First-principles data

Calculations on SrSnTi$_{2}$Se$_{6}$ (No. 123) with PBE yield a formation energy of -0.9 eV/atom. With LAK, we obtain for W2MoO9 (P4/mmm) (remark: doubtful: it includes the strain energy of another functional's geometry) a formation energy of -2.2 eV/atom. Calculations on SnGe7Te8 (Cm) with optB88-vdW yield a formation energy of -0.1 eV/atom. Calculations on ordered Ge$_{0.25}$Si$_{0.75}$O$_{2}$ (No. 160) with PBEsol yield a formation energy of -2.5 eV/atom. With PBEsol, we obtain for Au$_{2}$HgSnSe$_{4}$ (No. 121) a formation energy of -0.1 eV/atom. With PET-OMat-S (machine-learned potential), we obtain for Ta4WCN4 (P3m1) a formation energy of -0.9 eV/atom. Calculations on Hg$_{3}$Ga (No. 194) with PBE yield a formation energy of 0.0 eV/atom. Calculations on Pt$_{3}$AlPb$_{2}$I$_{2}$ (No. 44) with PET-OMat-S (machine-learned potential) (remark: doubtful: it includes the strain energy of another functional's geometry) yield a formation energy of -0.2 eV/atom. Calculations on Cr4PtC2P (Ibam) with PBE yield a formation energy of 0.2 eV/atom. Calculations on ordered InAs$_{0.5}$Sb$_{0.5}$ (No. 156) with r2SCAN (remark: doubtful: it includes the strain energy of another functional's geometry) yield a formation energy of -0.3 eV/atom. Calculations on TaVNb$_{2}$S$_{10}$ (No. 8) with PBEsol yield a formation energy of -0.6 eV/atom. With MACE-MPA-0 (machine-learned potential), we obtain for MoCoSi$_{2}$ (No. 123) a formation energy of -0.3 eV/atom. Calculations on Fe$_{6}$GeAs (No. 166) with PBEsol yield a formation energy of -0.1 eV/atom. With PBEsol, we obtain for NbW3O8 (Cm) a formation energy of -2.0 eV/atom. With revPBE, we obtain for CdHgZnSe$_{3}$ (No. 44) a formation energy of -0.5 eV/atom. With LAK, we obtain for Na$_{3}$PS$_{2}$Se$_{2}$ (No. 4) (remark: doubtful: it includes the strain energy of another functional's geometry) a formation energy of -1.0 eV/atom. With PBE, we obtain for SnGeSe4 (P-3m1) (remark: doubtful: it includes the strain energy of another functional's geometry) a formation energy of -0.2 eV/atom. Calculations on Ga$_{3}$V$_{3}$N$_{8}$ (No. 174) with LDA (remark: doubtful: it includes the strain energy of another functional's geometry) yield a formation energy of -0.9 eV/atom. With PBE, we obtain for cubic HfO2 (Fm-3m) a formation energy of -3.5 eV/atom. Experiment gives HfO2 (phase not stated) a formation enthalpy of -1113 kJ/mol (298 K). With PBE, we obtain for NaBrF$_{6}$ (No. 148) (remark: doubtful: it includes the strain energy of another functional's geometry) a formation energy of -1.5 eV/atom. Calculations on ordered Sn$_{0.25}$Si$_{0.25}$Ge$_{0.5}$ (No. 8) with revPBE (remark: doubtful: it includes the strain energy of another functional's geometry) yield a formation energy of 0.1 eV/atom. With PET-OMAD-S (machine-learned potential), we obtain for Pt$_{3}$Sn$_{7}$ (No. 229) a formation energy of -0.3 eV/atom. Calculations on cubic ReO$_{3}$ (started as Im-3) with LDA yield a formation energy of -2.0 eV/atom. Measurements on it find a formation enthalpy of -588.9 kJ/mol (298 K, Barin thermochemical tables). With MACE-MPA-0 (machine-learned potential), we obtain for CdZnSi4O10 (Amm2) a formation energy of -2.3 eV/atom.